Calculations on W₂Mo₂Ge₃Si₅ (space group P4mm, no. 99) with r2SCAN+rVV10 yield a volume of 13.9 Å³/atom.
With WC, we obtain for HgZn₃Te₃S (space group Cm, no. 8) a mean electron effective mass of 0.08 m_e.
Calculations on Cs₄BeSb₂ (space group R3̄m, no. 166) with r2SCAN+D3(BJ)-ATM yield a formation energy of -0.52 eV/atom.
Calculations on ZnPb₃S₄ (space group C2/m, no. 12) with PBEsol (remark: without LO-TO splitting) yield a highest zone-center phonon frequency of 269 cm-1.
Calculations on stannous telluride (SnTe) (space group P4₂/mmc, no. 131) (cell parameters taken from PtTe) with HSE06 yield a calculated band gap of 0.00 eV. In experiments on unstrained SnTe (Fm-3m), the band gap is 0.2 eV.
Calculations on RuIr₃Ga₄ (space group Im3̄m, no. 229) with r2SCAN yield a longitudinal speed of sound in a polycrystal of 5.117 km/s, a transverse speed of sound in a polycrystal of 2.621 km/s and an elastic Debye temperature of 365.0 K.
Calculations on YCo₂SiP (space group I4mm, no. 107) with r2SCAN+SOC yield a net magnetic moment of 0.26 μB/atom.
With MACE-MPA-0 (machine-learned potential), we obtain for CuAg₂In (space group I4/mmm, no. 139) a bulk modulus of 81 GPa.
With r2SCAN+rVV10, we obtain for Ti₂Sn₂PtS₁₀ (space group P3̄m1, no. 164) (remark: without LO-TO splitting) a highest zone-center phonon frequency of 385 cm-1.
Calculations on ScPtPdIn (space group F-43m) with HSE06 yield a volume of 17.5 Å³/atom.
Calculations on Sr2Mn3As2O2 (space group I-4m2) with HSE06 yield a calculated band gap of 0.00 eV.
With HISS, we obtain for La₂Ni₃Si (space group P6̄m2, no. 187) a calculated band gap of 0.00 eV.
With HSE06, we obtain for K₂LiOCl (space group P4/mmm, no. 123) a calculated band gap of 3.70 eV.
With LDA, we obtain for Mg2CdHgSe4 (space group Pm) (+1.5% biaxial strain in the (100) plane, other dimensions held) a calculated smallest direct gap of 0.688 eV.
With r2SCAN+SOC, we obtain for BaPbNb₂O₆ (space group Fm3̄m, no. 225) (P = 7.5 GPa) a density of states within about 0.2 eV of the Fermi level of 0.372 states/eV per atom.
Calculations on Zn4GeSe5 (space group I4) with HSE06 yield a calculated band gap of 1.40 eV.
Calculations on wurtzite aluminium antimonide (space group P6₃mc, no. 186) (-0.75% (0001) biaxial strain) with r2SCAN yield a strain normal to the (0001) plane of 0.325 %.
With HSEsol, we obtain for W2Ta2Si7Ge (space group I4mm) a volume of 13.9 Å³/atom.
Calculations on Nb3SeTe8 (space group C2/m) with r2SCAN+D3(BJ) (remark: without LO-TO splitting) yield a highest zone-center phonon frequency of 241 cm-1.
With HLE17, we obtain for SrScF₅ (space group P1̄, no. 2) (remark: doubtful) a mean electron effective mass of 5.86 m_e.
With optB86b-vdW, we obtain for PbGeSi₆ (space group Cm, no. 8) a density of states within about 0.2 eV of the Fermi level of 0.049 states/eV per atom.
Calculations on CsIrS₂ (space group R3m, no. 160) with HISS yield a calculated band gap of 2.92 eV.
Calculations on NaBrCl₂ (space group R3̄m, no. 166) with LDA (remark: without LO-TO splitting) yield a highest zone-center phonon frequency of 277 cm-1.
With PBEsol, we obtain for Hf₂SnN (space group P6₃/mmc, no. 194) (cell parameters taken from Ti₂SnN) a calculated band gap of 0.00 eV.